{"formula": "UTi2O6", "sg": "C2/m", "case": "(110) surface, 13.7 Å film", "xc": "DFT-PBEsol", "surface energy per unit area [J m⁻²]": 0.85}
{"formula": "monoclinic zirconium trisulfide", "sg": "P21/m", "case": "Sn_{Zr} center, 1/8 substitution", "xc": "rVV10", "computed maximum bandgap in the neighbourhood of the Fermi energy [eV]": 0.850, "computed E_LUMO − E_HOMO [eV]": 0.850, "measured": "undoped ZrS3 (P21/m): band gap 1.91 eV"}
{"formula": "(001)-oriented tetragonal ScTiSi surface", "sg": "P4/nmm", "case": "21.5 Å slab", "xc": "r2SCAN+rVV10", "workfunction [eV]": 3.26}
{"formula": "(010)-oriented monoclinic CoCu3 surface", "sg": "C2/m", "case": "7.4 Å slab", "xc": "DFT-HSE06", "magnetization M [μ_B/atom]": 0.50}
{"formula": "(10-10)-oriented trigonal Sc2Au3In surface", "sg": "P-3m1", "case": "12.3 Å slab", "xc": "DFT-r2SCAN", "surface energy per unit area [J m⁻²]": 1.19}
{"formula": "hexagonal BaPd6Si4", "sg": "P-6m2", "case": "neutral V_{Si} center (8-fold site), 33 atoms per supercell, pure elements as reference", "xc": "r2SCAN+D3(BJ)+SOC", "remark": "doubtful: it includes the strain energy of another functional's geometry", "formation energy [eV]": 1.24}
{"formula": "kyanite (Al2SiO5)", "sg": "P-1", "case": "Ru_{Al} center (site 1 of 4), 1/8 substitution", "xc": "DFT-r2SCAN", "energy of substitution [eV]": 6.96}
{"formula": "(010)-oriented orthorhombic Ag2GeS2Te surface", "sg": "Imm2", "case": "11.9 Å slab", "xc": "HISS", "valence band maximum below the vacuum level [eV]": 5.84}
{"formula": "Ba3Pd2Ge4", "sg": "C2/m", "xc": "DFT-HSE06", "density of states within about 0.2 eV of the Fermi energy [states/eV per atom]": 0.397}
{"formula": "SrAlSiH", "case": "(11-20)-cut slab, ca. 8 Å thick", "xc": "HISS", "electron affinity χ [eV]": 3.34}
{"formula": "tetragonal Pt12CoNi2", "sg": "I4/m", "xc": "TASK", "computed band gap E_g [eV]": 0.00}
{"formula": "tetragonal Rb2MnF5", "sg": "P4/mmm", "case": "neutral V_{Rb} center, 32-site supercell", "xc": "DFT-PBEsol", "remark": "doubtful", "net spin magnetisation per cell [Bohr magnetons]": 0.001, "largest atomic spin magnetic moment [Bohr magnetons]": 3.039}
{"formula": "tetragonal Mg2IrSi2", "sg": "P4/mbm", "case": "neutral Ir_{i} center, 40-site supercell", "xc": "DFT-PBEsol", "maximum host-atom displacement Δr_max [Å]": 1.963}
{"formula": "Ca2Pt2Pd2P3", "sg": "I-4m2", "case": "neutral Pd-on-P antisite (4-fold site), 36-atom cell", "xc": "DFT-r2SCAN", "average outward displacement of the defect's nearest neighbors [Å]": 0.263, "maximum host-atom displacement Δr_max [Å]": 0.268}
{"formula": "EuCoGe3", "sg": "I4mm", "xc": "MACE-MPA-0 (machine-learned potential)", "volume [A^3/atom]": 18.6}
{"formula": "BaMo3Te3", "case": "(0001) film, about 11 Å thick, with Sr for the outermost Ba", "xc": "DFT-HSE06", "computed band gap E_g [eV]": 0.00}
{"formula": "monoclinic Ni2Cu", "sg": "C2/c", "xc": "DFT-PBEsol", "magnetization M [μ_B/atom]": 0.30}
{"formula": "cubic NbCo4Ni", "sg": "F-43m", "case": "neutral V_{Ni} center, 24-site supercell", "xc": "r2SCAN+rVV10", "density of states within about 0.4 eV of the Fermi energy [states/eV per atom]": 0.960, "electron spin polarization in an energy window around E_F [%]": -55.62, "net spin magnetisation per cell [Bohr magnetons]": 23.24, "largest atomic spin magnetic moment [Bohr magnetons]": 1.720}
{"formula": "(001)-oriented orthorhombic RbInPo surface", "sg": "Cmcm", "case": "13.8 Å slab", "xc": "DFT-PBEsol", "surface energy per unit area [J m⁻²]": 0.30}
{"formula": "hexagonal NbCu2", "sg": "P63/mmc", "case": "neutral Cu_{Nb} center, 36-atom cell, Cu-rich growth conditions", "xc": "DFT-PBEsol", "formation energy [eV]": 0.30}
{"formula": "tetragonal Mo5Pt4", "sg": "I4/mmm", "xc": "MEAM (force field)", "C44 [GPa]": 138.7, "VRH Poisson's ratio": 0.343, "longitudinal wave speed c_L in a polycrystal [km s⁻¹]": 5.122, "polycrystalline shear wave velocity [km s⁻¹]": 2.503, "Debye characteristic temperature from elastic data [K]": 339.6}
{"formula": "Hf2Ge", "sg": "I4/mcm", "case": "Sc substituting for Hf, 1 in 16", "xc": "DFT-r2SCAN", "energy of substitution [eV]": 0.26}
{"formula": "α-As2Te3", "sg": "C2/m", "case": "Au substituting for As (6-fold site), 1 in 12", "xc": "rev-vdW-DF2", "energy of substitution [eV]": 0.51}
{"formula": "(100)-oriented monoclinic In3GaAs2Sb2 surface", "sg": "C2/m", "case": "6.7 Å slab", "xc": "DFT (LDA)", "density of states within about 0.2 eV of the Fermi energy [states/eV per atom]": 0.627}